{"compound": "NiCuF6 (nickel copper fluoride)", "space_group": "R-3", "system": "(11-20) surface plane, film 9.7 angstroms in thickness", "method": "GGA-PBEsol", "electron work function [eV]": 8.9}
{"compound": "LaZnPO (100) surface", "space_group": "P4/nmm", "system": "film 10.0 angstroms in thickness", "method": "GGA-PBEsol", "EA [eV]": 3.0}
{"compound": "Mo2RhNi", "space_group": "I4/mmm", "system": "(100) surface, 3.7 Å film", "method": "rMS-RPBEl", "calculated band-gap energy [eV]": 0.0}
{"compound": "Pd-Au-In compound PdAu4In2", "space_group": "Cmmm", "system": "neutral point defect In_Au (site 2 of 2), 28-atom simulation cell", "method": "MVS", "N(E) within ~0.4 eV of EF [states/eV per atom]": 0.342}
{"compound": "Mg2RhIn3", "space_group": "Pmma", "system": "neutral Mg vacancy (10-fold site), 24-atom cell, from the pure elements", "method": "MACE-MPA-0 (machine-learned potential)", "formation energy [eV]": 0.8}
{"compound": "In2PSb (100) surface", "space_group": "C2", "system": "film 4.4 angstroms in thickness", "method": "HSEsol", "remark": "doubtful: the k-mesh, or the interpolation on it, may be too coarse", "ionisation energy [eV]": 5.5}
{"compound": "Cd4FeOSe4 (100) surface", "space_group": "I-4", "system": "film 13.6 angstroms in thickness", "method": "HSE06 hybrid DFT", "remark": "doubtful: it includes the strain energy of another functional's geometry", "E_surf [J/m²]": 0.6}
{"compound": "Y-Zn-Al compound Y2ZnAl", "space_group": "Fm-3m", "system": "(110) surface plane, film 7.5 angstroms in thickness", "method": "GGA-PBEsol", "E_surf [J/m²]": 1.2}
{"compound": "Co-Cu compound Co4Cu", "space_group": "I4/m", "system": "(100) surface plane, film 8.2 angstroms in thickness", "method": "r2SCAN meta-GGA", "mean nearest-neighbor separation [Å]": 2.404, "slab thickness d between the centres of the outermost atoms [Å]": 7.502, "minimum atomic pair distance r_min [Å]": 2.343}
{"compound": "Al6P5Sb", "space_group": "C2", "system": "point defect Ge_Sb, sublattice concentration 1/4", "method": "HSE06 hybrid DFT", "calculated largest eigenvalue gap in the neighborhood of the Fermi level [eV]": 1.325, "calculated energy gap between occupied and unoccupied states [eV]": 0.000}
{"compound": "Hg2Zn3S4Se (010) surface", "space_group": "Cm", "system": "film 3.9 angstroms in thickness", "method": "HSE06 hybrid DFT", "calculated Eg (direct) [eV]": 2.922}
{"compound": "Au-In compound Au5In3", "space_group": "Cmcm", "system": "point defect Sn_In (7-fold site), sublattice concentration 1/12", "method": "HSE06 hybrid DFT", "substitution energy E_sub [eV]": 0.3}
{"compound": "ZrGe (zirconium monogermanide)", "space_group": "Cmcm", "system": "neutral point defect Ge_i, zirconium-rich, 24 atoms/cell", "method": "HSE06 hybrid DFT", "remark": "doubtful: it includes the strain energy of another functional's geometry", "formation energy [eV]": 6.2}
{"compound": "MgCd2S3 (magnesium cadmium sulfide)", "space_group": "P-3m1", "system": "(10-10) surface plane, film 9.8 angstroms in thickness", "method": "GGA-PBEsol", "EA [eV]": 4.5}
{"compound": "Ti4NbCN4", "space_group": "R3m", "system": "neutral Ti vacancy (site 3 of 4), 40-atom cell", "method": "GGA-PBEsol", "N(E) within ~0.4 eV of EF [states/eV per atom]": 0.354}
{"compound": "YNi2Ge (yttrium nickel germanide)", "system": "(10-10) thin film, about 10 Å thick, orientation given in the ordered crystal's axes, with gold in place of the outermost nickel", "method": "r2SCAN meta-GGA", "electron work function [eV]": 3.7}
{"compound": "HP2-silicon disulfide", "system": "point defect Li_Si (site 2 of 3), sublattice concentration 1/12", "method": "GGA-PBEsol", "substitution energy E_sub [eV]": 1.7}
{"compound": "Sc12GaAl3", "space_group": "P4/mmm", "system": "neutral Sc vacancy (site 4 of 5), 32-atom cell", "method": "r2SCAN+SOC", "N(E) within ~0.4 eV of EF [states/eV per atom]": 1.228}
{"compound": "Y2H2BrI3", "space_group": "P3m1", "system": "neutral point defect Li_i, 32 atoms per supercell, pure elements as reference", "method": "PET-OMat-S+D3(BJ) (machine-learned potential)", "formation energy [eV]": -0.5}
{"compound": "V8Ga2C3N3", "space_group": "P-3m1", "system": "Ta substituting for V (next to 3 N), 4.17% Ta", "method": "HSE06 hybrid DFT", "remark": "doubtful: the cells may differ in a second way, such as a distortion that only some of them made, so their differences needn't come from the stated change", "N(E) within ~0.4 eV of EF [states/eV per atom]": 0.365}
{"compound": "In2Sb4Te9", "space_group": "Cm", "system": "2D sheet, 2-layer-thick film", "method": "vdW-DF", "remark": "doubtful", "EA [eV]": 4.7}
{"compound": "CrN (chromium nitride)", "space_group": "I4/m", "system": "(100) surface plane, film 11.2 angstroms in thickness", "method": "GGA-PBEsol", "mean nearest-neighbor separation [Å]": 1.805, "slab thickness d between the centres of the outermost atoms [Å]": 9.671, "minimum atomic pair distance r_min [Å]": 1.787}
{"compound": "ScTiCo4Ga6", "space_group": "Amm2", "method": "HSE06 hybrid DFT", "calculated band-gap energy [eV]": 0.0}
{"compound": "NaFe2BiO6 (sodium iron bismuth oxide)", "space_group": "R3", "system": "neutral point defect V_Na, 40-atom simulation cell", "method": "r2SCAN meta-GGA", "average outward displacement of the defect's nearest neighbors [Å]": 0.077, "max. displacement of host atoms [Å]": 0.083}
{"compound": "NiTe", "space_group": "R3m", "experiment": "NiTe (P63/mmc): volume = 18.15 Å³/atom (diffraction)", "method": "r2SCAN meta-GGA", "V/N [Å³ per atom]": 19}
{"compound": "zinc blende SiGe", "system": "point defect Ni_Si, sublattice concentration 1/27", "method": "GGA-PBEsol", "remark": "doubtful", "substitution energy E_sub [eV]": 0.7}
{"compound": "IrPtNi3Al5", "space_group": "P4mm", "method": "r2SCAN meta-GGA", "heat of formation [eV per atom]": -0.8}
{"compound": "BiSb5Te9", "space_group": "P3m1", "system": "neutral Te vacancy (site 1 of 9), 45-atom cell, from the pure elements", "method": "r2SCAN+D3(BJ)", "formation energy [eV]": 1.7}
{"compound": "Cr4InAlC2", "space_group": "P-6m2", "system": "(11-20) surface, 5.7 Å film", "method": "HSE06 hybrid DFT", "N(E) within ~0.2 eV of EF [states/eV per atom]": 0.209, "spin polarization around the Fermi energy [%]": -23.29, "largest local magnetic moment (spin contribution) [Bohr magnetons]": 2.742}
{"compound": "chalcopyrite CdSiAs2", "space_group": "I-42d", "system": "Sr substituting for Cd, 1 in 8", "experiment": "undoped CdSiAs2 (I-42d): band gap = 1.6 eV", "method": "HSE06 hybrid DFT", "calculated largest eigenvalue gap in the neighborhood of the Fermi level [eV]": 1.377, "calculated energy gap between occupied and unoccupied states [eV]": 1.377}
{"compound": "In3GaNAs3", "space_group": "Cm", "system": "(010) surface, 8.1 Å film", "method": "r2SCAN meta-GGA", "ionisation energy [eV]": 5.3}
{"compound": "CaCu2Si (calcium copper silicide)", "space_group": "R-3m", "method": "DFT-LDA", "C13 [GPa]": 25.36, "C33 [GPa]": 109.6, "C44 [GPa]": 22.12, "Poisson's ratio (Hill)": 0.262, "longitudinal sound velocity vl (polycrystalline) [km s⁻¹]": 5.394, "aggregate shear-wave velocity VS [km s⁻¹]": 3.065}